First-principles data

## CaI2 in P-3m1, on the r2SCAN+rVV10 structure
CAM-B3LYP results
calculated VBM–CBM gap: 7.40 eV
measured: band gap = 6.0 eV

## cubic Laves phase LuFe2
r²SCAN+D3 results
formation energy: -0.07 eV/atom

## tetragonal thallium cadmium tin selenide Tl2CdSnSe4 in I-42m, cell and ions relaxed in r2SCAN+rVV10
B3LYP results
calculated direct band gap: 1.60 eV
measured: band gap = 1.39 eV (optical)

## RbPSe6 in Pca21, on the r2SCAN+rVV10 structure
G0W0@PBE results
calculated direct band gap: 2.79 eV

## MnWO4 in P2/c
HSEsol results
remark: the highest polar mode's
zone-center TO phonon frequency: 885 cm^-1

## trigonal Cs3Sb2Cl9 in P321, cell and ions relaxed in r2SCAN+rVV10
PBE0 results
calculated direct band gap: 3.66 eV
measured: Cs3Sb2Cl9 (orthorhombic beta phase, Pnma): optical gap = 2.86 eV (UV-vis absorption)

## monoclinic intermetallic WAl4 in Cm
revPBE+D3 results
formation energy: -0.14 eV/atom

## A15 Cr3Ir
rev-vdW-DF2 results
μ_spin(Cr): 0.82 Bohr magnetons

## Rb2CuCl4 in Cmce
revTPSS results
formation energy: -1.38 eV/atom

## orthorhombic iron aluminum silicide Fe3Al2Si4 in Cmcm
GGA-PBEsol results
magnetization M: 0.00 Bohr magnetons per atom

## Bi4GeTe7 in P-3m1
PBE+D3 results
volume: 32.3 Å^3/atom

## copper metaborate CuB2O4, r2SCAN-optimized structure
r²SCAN with independent particles and HSE06's gap results
ion-clamped dielectric constant: 3.12

## kyawthuite (BiSbO4) in C2/c
r²SCAN+rVV10, corrected for spin-orbit coupling results
formation energy: -1.51 eV/atom

## Tl2SnS3 in C2/m
DFT-LDA results
formation energy: -0.36 eV/atom

## monoclinic Rb2Zn3(SeO3)4 in P21/c
r²SCAN+rVV10 results
formation energy: -1.36 eV/atom

## δ-HfN
revPBE+D3 results
bulk modulus B: 279 GPa
measured: bulk modulus = 306 GPa (rock salt)

## orthorhombic cesium copper iodide CsCu2I3 in Cmcm
r²SCAN results
cell parameter a: 10.148 Å
cell length b: 13.390 Å
length of lattice vector c: 6.309 Å
measured: a = 10.548, b = 13.172, c = 6.097 Å (diffraction, on the paper's own axes)

## Sm2Mn3Sb4S12 in C2/m
GGA-PBE results
remark: 4f levels left out
calculated direct band gap: 1.04 eV
measured: optical gap = 1.5 eV

## beta-UO3 in P21
SCAN results
remark: it relaxed far from the starting structure
formation energy: -3.10 eV/atom
measured: formation enthalpy = -1220 kJ/mol (β)

## rutile TiO2 in P42/mnm
r²SCAN0 results
ion-clamped dielectric constant: 5.64
measured: electronic permittivity = 7.37 (rutile, weighted mean over directions)

## wurtzite-stannite Cu2CdSiS4
PBE+D3 results
formation energy: -0.53 eV/atom

## tetragonal CeC2 in I4/mmm
vdW-DF-cx results
cell parameter a: 3.721 Å
length of lattice vector c: 6.283 Å
measured: a = 3.878, c = 6.488 Å (diffraction)

## zircon-type YCrO4
PBE+D3 results
remark: D3 may have made this false
μ_spin(Cr): 0.75 Bohr magnetons

## double perovskite Ba2MgWO6 in Fm-3m
BLYP results
volume: 14.1 Å^3/atom
measured: volume = 13.35 Å³/atom (diffraction)

## KF in Fm-3m
optB86b-vdW results
bulk modulus B: 34 GPa
measured: bulk modulus = 30.22 GPa (NaCl structure, ultrasonic)

## B1 PbS
r²SCAN0 results
remark: negative for an imaginary frequency, though too near zero to be told from a real one; without LO-TO splitting
highest-frequency Γ mode without LO–TO splitting: -13 cm^-1
measured: highest zone-centre phonon = 65 cm⁻¹ (at 300 K)

## diaspore (AlO(OH)) in Pnma
GGA-PBE results
cell parameter a: 9.518 Å
cell length b: 2.873 Å
length of lattice vector c: 4.440 Å
measured: a = 9.421, b = 2.845, c = 4.401 Å (diffraction, on the paper's own axes)

## hexagonal TaSi2
MACE-MPA-0 (a learned potential that was trained on PBE), at its own relaxed structure and not DFT's results
volume: 14.5 Å^3/atom
measured: volume = 14.47 Å³/atom (diffraction)

## tetragonal intermetallic MnPt in P4/mmm
rVV10 results
formation energy: -0.41 eV/atom

## calcite CaCO3 in R-3c
HSEsol results
shear modulus (isotropic average): 34.8 GPa
E_iso: 91.8 GPa
polycrystalline Poisson's ratio ν: 0.319
single-crystal elastic constant C11: 164 GPa
single-crystal elastic constant C12: 66.5 GPa
single-crystal elastic constant C13: 61.4 GPa
measured: shear modulus = 32 GPa (295 K, Voigt-Reuss-Hill average of measured elastic constants), Young's modulus = 84 GPa (calcite, polycrystal, quasi-isotropic average), Poisson's ratio = 0.317 (calcite), C11 = 137.4 GPa (calcite, single crystal, 298 K), C12 = 53.9 GPa (calcite), C13 = 51.1 GPa (calcite)

## tetragonal intermetallic FeGa3 in P42/mnm
r²SCAN+D4 results
formation energy: -0.12 eV/atom
measured: formation enthalpy = -99.2 kJ/mol (powder, 298 K, direct synthesis calorimetry)

## V2C in Pbcn
r²SCAN0 results
volume: 10.5 Å^3/atom
measured: volume = 10.99 Å³/atom (diffraction)